Computed values

When monoclinic CsRbAg6Te4 [C2/m] is calculated with r²SCAN, the Voigt–Reuss–Hill shear modulus is 6.83 GPa, the Young's modulus (Voigt–Reuss–Hill average) is 17.24 GPa, the Hill-averaged Poisson ratio is 0.262, the aggregate compressional wave velocity V_P is 2.054 km s⁻¹, the speed of sound (shear waves, polycrystal) is 1.167 km s⁻¹ and the Debye temperature Θ_D from the average sound velocity is 114.9 K.
We ran GGA-PBEsol on tetragonal Fe6Pt2PdNi [P4mm] and found that its bulk modulus B_0 is 213 GPa.
We ran HSE06 on a neutral Ca vacancy in BaCaCuBiO5 [P4mm] (36-atom cell) and found that its N(E) within ~0.4 eV of E_F is 0.073 states/eV per atom.
When V_Sr^{0} in rhombohedral SrInB2O6 [R-3] (40 atoms/cell) is calculated with GGA-PBEsol (remark: doubtful: the average over energy may be far from the value at the Fermi level itself, and can even change the other way), the N(E) within ~0.4 eV of E_F is 0.578 states/eV per atom.
When a (0 1 0) slab of monoclinic Ca2Rh2Sb [C2/c] (film thickness 11.3 Å) is calculated with HISS, the N(E) within ~0.2 eV of E_F is 0.258 states/eV per atom.
When Mg_Ag in orthorhombic La4Pt3Ag [Pmm2] (substitution level 1/4) is calculated with HSE06, the substitutional energy is 0.63 eV.
When trigonal ordered NbTe1.75S0.25 [P3m1] is calculated with r2SCAN+D3(BJ) (remark: doubtful: the cells may differ in a second way, such as a distortion that only some of them made, so their differences needn't come from the stated change), the unit-cell parameter c is 6.476 Å.
We ran r²SCAN on a neutral N interstitial in Ba2MgAu4Si3 [P-4m2] (40-atom cell) and found that its N(E) within ~0.4 eV of E_F is 0.359 states/eV per atom.
When In substituting for Zn in Mg3Pt4Zn [C2/m] (1 in 4) is calculated with r²SCAN, the lattice parameter a is 5.867 Å, the cell length b is 5.864 Å, the unit-cell parameter c is 7.709 Å, the avg. dopant–NN distance (12 neighbors) is 2.835 Å and the relative variation of the volume per atom is 1.630 %.
We ran optB88-vdW on a two-dimensional structure of monoclinic PdSeO3 [C2/m] (3L) and found that its direction-averaged hole mass m_h (harmonic mean) is 1.938 m_e.
When Se_S in tetragonal AgInGeS4 [I-4] (substitution level 1/20) is calculated with B1WC, the theoretical widest gap in the density of states around E_F is 2.581 eV and the theoretical E_gap (HOMO-LUMO) is 2.581 eV.
We ran r²SCAN on V_Cl^{0} in cubic Cs2OsCl6 [Fm-3m] (36 atoms/cell) and found that its average outward displacement of the defect's nearest neighbors is 0.073 Å and its largest host-atom relaxation distance is 0.089 Å.
When Ag_Ga in tetragonal Ga2Se2Te [I41md] (substitution level 1/12) is calculated with r²SCAN, the lattice parameter a is 7.324 Å, the unit-cell parameter c is 10.92 Å, the avg. dopant–NN distance (4 neighbors) is 2.659 Å and the relative variation of the volume per atom is 0.365 %.
When Ga_Al in triclinic Ag5Al2 [P-1] (substitution level 1/8) is calculated with WC (remark: doubtful: it includes the strain energy of another functional's geometry), the substitutional energy is 0.26 eV.
We ran WC on As_Se (next to 1 Bi and 3 In) in orthorhombic In2BiSe4 [Imma] (substitution level 1/16) and found that its N(E) within ~0.4 eV of E_F is 0.213 states/eV per atom.
We ran GGA-PBEsol on a (0001) slab of ilmenite ZnSnO3 (film thickness 18.7 Å) and found that its electron affinity (EA) is 5.25 eV.
We ran GAM on V_N^{0} (site 4 of 5) in monoclinic ordered Hf0.75Ti0.25N [C2/m] (supercell size: 48 atoms, reference: pure elements) (remark: doubtful: it includes the strain energy of another functional's geometry) and found that its ΔE_f is 1.44 eV.
We ran HSE06 on a (0 1 0) slab of monoclinic Rb2CaZn2Se4 [C2/m] (film thickness 6.2 Å) and found that its theoretical band gap is 1.35 eV.
We ran GAM on a (1 0 1) slab of tetragonal Ta4Pt5Zn [P4/mmm] (film thickness 11.1 Å) and found that its N(E) within ~0.2 eV of E_F is 0.715 states/eV per atom.
When SrAg2Te2 [C2/c] is calculated with HSE06, the E_form is -0.83 eV/atom.
When the (110) surface of V3Ru [Fm-3m] (10.4 Å film) is calculated with LDA, the workfunction is 4.86 eV.
We ran HISS on a (1 0 0) slab of orthorhombic HgGeSe [Pmn21] (film thickness 7.8 Å) and found that its electron affinity (EA) is 4.16 eV.
We ran SG4 on trigonal AgCu2 [P-3m1] and found that its N(E) within ~0.4 eV of E_F is 0.298 states/eV per atom.
We ran GGA-PBEsol on Mn2AlB2 MAB phase [Cmmm] and found that its lattice parameter a is 2.878 Å, its cell length b is 11.03 Å, its unit-cell parameter c is 2.807 Å, its ρ_calc is 5.911 g/cm³, its ⟨d_NN⟩ is 1.997 Å and its average distance from Mn to its 6 nearest neighbors is 2.134 Å. Experimentally, it has a = 2.918, b = 11.038, c = 2.893 Å (orthorhombic Fe2AlB2-type MAB phase, single crystal, on the paper's own axes).
When Cl substituting for S (next to 2 Mo and 1 W) in a sheet of WMoS2Se2 (1 in 12) is calculated with N12, the theoretical widest gap in the density of states around E_F is 1.315 eV and the theoretical E_gap (HOMO-LUMO) is 0.000 eV.
We ran r2SCAN+rVV10 on V_S^{0} (site 6 of 6) in trigonal Mo3SnS6Se2 [P3m1] (36 atoms/cell) and found that its N(E) within ~0.4 eV of E_F is 0.115 states/eV per atom.
We ran PET-MAD-S 1.6 (machine-learned potential) on monoclinic VWGe4 [C2/m] and found that its cell volume per atom is 14.7 Å^3/atom.
When a (0 1 0) slab of monoclinic Pb2Sn2SeTe3 [C2/m] (film thickness 11.1 Å) is calculated with HISS (remark: doubtful: it includes the strain energy of another functional's geometry), the γ_surf is 0.36 J/m^2.
When a neutral Ga-on-In antisite in InGa2Al5N8 [P3m1] (64-atom cell, from the pure elements) is calculated with PBEsol+D3 (remark: doubtful: it includes the strain energy of another functional's geometry), the ΔE_f is -1.95 eV.
We ran r²SCAN on a (1 1 0) slab of orthorhombic Ti3Sn [Cmcm] (film thickness 10.0 Å) and found that its workfunction is 4.59 eV.
When a (1 0 1) slab of tetragonal Ti3Mo2Co [P4/mmm] (film thickness 11.6 Å) is calculated with optB88-vdW (remark: doubtful: it includes the strain energy of another functional's geometry), the γ_surf is 2.59 J/m^2.
We ran r2SCAN0 on monoclinic CdHgZn8S2Te8 [Cm] and found that its theoretical band gap is 1.74 eV.